First-principles data

formula  space group  system  method  remark  result  lab value
TiNiNa2O4  P2/m  +0.75% biaxial strain in the (100) plane  RPBE+U  -  largest single-site spin moment (m_max) 1.796 Bohr magnetons  -
Fe3La4Si5  Amm2  -  GGA-PBE  -  largest single-site spin moment (m_max) 1.770 Bohr magnetons  -
BaSb2Cr2O8  R-3  -  r²SCAN  -  largest single-site spin moment (m_max) 2.870 Bohr magnetons  -
Sn2CrIn6O9  Fm-3m  -  r²SCAN  -  largest single-site spin moment (m_max) 3.890 Bohr magnetons  -
RuMnGa2  P4/mmm  at 6 GPa  r²SCAN  doubtful  largest single-site spin moment (m_max) 3.184 Bohr magnetons  -
Mn3Li3SbO8  C2/m  -  GGA-PBEsol  -  largest single-site spin moment (m_max) 4.306 Bohr magnetons  -
Ti2NiCoO6  R3  -  HSE03  not the ground state  largest single-site spin moment (m_max) 2.581 Bohr magnetons  -
manganese thiophosphate  C2/m  +3% biaxial strain in the (001) plane  rev-vdW-DF2  -  largest single-site spin moment (m_max) 4.208 Bohr magnetons; strain energy E_s 13.51 meV/atom; average of the two in-plane principal stresses (tension taken as positive) 3.575 GPa  unstrained MnPS3 (monoclinic layered, antiferromagnetic, C2/m): ordered moment 4.43 μB (for Mn, neutron powder diffraction)
CrNbO4  I-4m2  +0.5% biaxial strain in the (110) plane  r2SCAN+rVV10  -  largest single-site spin moment (m_max) 2.853 Bohr magnetons  -
GaAlNd2O6  R-3  -  GGA-PBEsol  -  largest single-site spin moment (m_max) 2.831 Bohr magnetons  -
In2Ni7Rb4  R-3m  -  GGA-PBE  -  largest single-site spin moment (m_max) 0.710 Bohr magnetons  -
MnBi2Te4  -  sheet  WC  -  largest single-site spin moment (m_max) 4.278 Bohr magnetons  -
Eu3FeO  Pm-3m  -3% biaxial strain in the (110) plane  GGA-PBEsol  -  largest single-site spin moment (m_max) 6.641 Bohr magnetons  -
La2FeAlO6  Fm-3m  at 7.5 GPa  HSE06  -  largest single-site spin moment (m_max) 0.944 Bohr magnetons  -
Sr2Mn6O13  C2/m  -  PBE+U  -  largest single-site spin moment (m_max) 3.520 Bohr magnetons  -
PbCrLu3O8  Cmcm  -  r²SCAN  -  largest single-site spin moment (m_max) 1.020 Bohr magnetons  -
cubic perovskite VCaO3  -  at 6 GPa  PBE+U  doubtful  largest single-site spin moment (m_max) 1.093 Bohr magnetons  -
manganous chloride  C2/m  +2.4% biaxial strain in the (001) plane  GGA-PBEsol  -  largest single-site spin moment (m_max) 4.462 Bohr magnetons  -
VCoNa2F7  C2/m  -  PBE+U  -  largest single-site spin moment (m_max) 2.800 Bohr magnetons  -
RbFeF4  Pmmn  -  r²SCAN  -  largest single-site spin moment (m_max) 4.250 Bohr magnetons  -
SnTiMn2O6  R3  on the lattice of Mn2ZrSnO6  LDA+U  -  largest single-site spin moment (m_max) 4.568 Bohr magnetons  -
NiNa4O3  Cc  -  r²SCAN  -  largest single-site spin moment (m_max) 1.500 Bohr magnetons  -
chromium(III) vanadate  P-421m  -1.2% biaxial strain in the (100) plane  PBEsol+U  -  largest single-site spin moment (m_max) 2.773 Bohr magnetons  unstrained CrVO4 (CrVO4 type, Cmcm): ordered moment 2.1 μB (for Cr, neutron diffraction)
Ni4Pt  C2/m  spins alternating (010) planes  GGA-PBE  -  largest single-site spin moment (m_max) 0.003 Bohr magnetons  -